{"formula": "Cd2Zn6S5Se3", "sg": "P3m1", "case": "+1.5% biaxial strain in the (11-20) plane", "xc": "HSE06@PBE", "theoretical electronic band gap [eV]": 1.54}
{"formula": "paraelectric LiNbO3", "sg": "R-3c", "case": "+0.5% biaxial strain in the (11-20) plane", "xc": "PBE0@PBE", "theoretical electronic band gap [eV]": 5.09, "experiment": "unstrained LiNbO3 (R3c): band gap = 4.0 eV (approximate value)"}
{"formula": "beta-silicon nitride", "xc": "PBE0@PBE", "theoretical electronic band gap [eV]": 6.43, "experiment": "Si3N4 (amorphous): band gap = 5.0 eV (298 K)"}
{"formula": "GaIrLi2", "sg": "No. 216", "xc": "r2SCAN", "theoretical electronic band gap [eV]": 0.00}
{"formula": "InAlPSb", "sg": "P3m1", "xc": "HSE06", "theoretical electronic band gap [eV]": 0.79}
{"formula": "TiWO5", "sg": "Amm2", "case": "-1.5% biaxial strain in the (010) plane", "xc": "PBE", "remark": "doubtful: the cells may differ in a second way, such as a distortion that only some of them made, so their differences needn't come from the stated change", "theoretical electronic band gap [eV]": 0.87}
{"formula": "titanium dioxide (TiO2)", "sg": "No. 137", "xc": "GW (G0W0 from PBE)", "theoretical electronic band gap [eV]": 3.79, "experiment": "TiO2 (anatase, I41/amd): band gap = 3.3 eV (approximate value)"}
{"formula": "GaIn2P2As", "sg": "No. 156", "xc": "HSE06+D3(BJ)", "theoretical electronic band gap [eV]": 0.81}
{"formula": "stannous sulfate (SnSO4)", "case": "2D sheet", "xc": "HSE06@PBE", "theoretical electronic band gap [eV]": 5.52}
{"formula": "cobalt(III) phosphate (CoPO4)", "sg": "No. 152", "xc": "PBE", "theoretical electronic band gap [eV]": 0.00}
{"formula": "Zr2PbBaO6", "sg": "No. 38", "xc": "HSE06@PBE", "theoretical electronic band gap [eV]": 5.16}
{"formula": "BiPb", "sg": "No. 221", "xc": "PBE+D3", "theoretical electronic band gap [eV]": 0.00}
{"formula": "beta-gallium selenide", "sg": "No. 194", "xc": "LDA", "theoretical electronic band gap [eV]": 0.60, "experiment": "band gap = 2.0 eV"}
{"formula": "ZnCdS2", "sg": "No. 115", "case": "-0.5% biaxial strain parallel to (110)", "xc": "GW (G0W0 from PBE)", "theoretical electronic band gap [eV]": 2.20}
{"formula": "Zn7MgO8", "sg": "No. 6", "case": "uniaxial [001] strain of -0.5%", "xc": "PBE", "theoretical electronic band gap [eV]": 0.99}
{"formula": "ZnMg3O4", "sg": "No. 221", "case": "(001) in-plane biaxial strain of +1.6%, no out-of-plane cell relaxation", "xc": "HSE06@PBE", "theoretical electronic band gap [eV]": 3.75}
{"formula": "HfSnO4", "sg": "P21/m", "case": "on the lattice of HfTiO4", "xc": "LDA", "theoretical electronic band gap [eV]": 3.13}
{"formula": "Al2AsPO8", "sg": "No. 82", "xc": "PBEsol", "theoretical electronic band gap [eV]": 4.68}
{"formula": "SnWNi2", "sg": "No. 225", "xc": "revPBE", "theoretical electronic band gap [eV]": 0.00}
{"formula": "Zr2S3Se", "case": "sheet", "xc": "LDA+SOC", "theoretical electronic band gap [eV]": 0.81}
{"formula": "chalcopyrite MgSiSb2", "xc": "PBE0@PBE", "theoretical electronic band gap [eV]": 2.05}
{"formula": "ZrSiC2", "sg": "R3m", "xc": "HSE06@PBE", "theoretical electronic band gap [eV]": 1.83}
{"formula": "ferric arsenate (FeAsO4)", "sg": "No. 63", "xc": "r2SCAN", "theoretical electronic band gap [eV]": 0.57}
{"formula": "NiFeSi2", "sg": "No. 4", "case": "uniaxial [100] strain of +2%", "xc": "PBEsol", "theoretical electronic band gap [eV]": 0.00}
{"formula": "WTi3", "sg": "R-3m", "xc": "WC", "theoretical electronic band gap [eV]": 0.00}
{"formula": "MoWS4", "sg": "No. 187", "case": "-2% biaxial strain parallel to (0001)", "xc": "LDA", "theoretical electronic band gap [eV]": 0.78, "experiment": "unstrained MoWS4 (alloy, P63/mmc): band gap = 1.4 eV (photoluminescence at ambient conditions)"}
{"formula": "CoPt3Ge2Si2", "sg": "No. 6", "xc": "PBEsol", "theoretical electronic band gap [eV]": 0.00}
{"formula": "Hf2ZrSSe5", "sg": "P3m1", "xc": "LDA", "remark": "doubtful: the gap is so narrow that the bands may be crossed or inverted", "theoretical electronic band gap [eV]": 0.05}
{"formula": "strontium sulfide (SrS)", "sg": "No. 225", "case": "at the lattice parameters of SrSe", "xc": "GW (G0W0 from PBE)", "theoretical electronic band gap [eV]": 4.21, "experiment": "unstrained SrS (Fm-3m): band gap = 4.1 eV"}
{"formula": "Sn2Ge5Pb", "sg": "No. 160", "xc": "r2SCAN", "theoretical electronic band gap [eV]": 0.00}
{"formula": "Nb2ZrHfO8", "sg": "No. 38", "case": "-1% biaxial strain parallel to (001)", "xc": "r2SCAN", "theoretical electronic band gap [eV]": 0.00}
{"formula": "hafnium oxide (HfO2)", "sg": "No. 60", "xc": "PBEsol", "theoretical electronic band gap [eV]": 4.67, "experiment": "HfO2 (monoclinic, P21/c): band gap = 6.0 eV (approximate)"}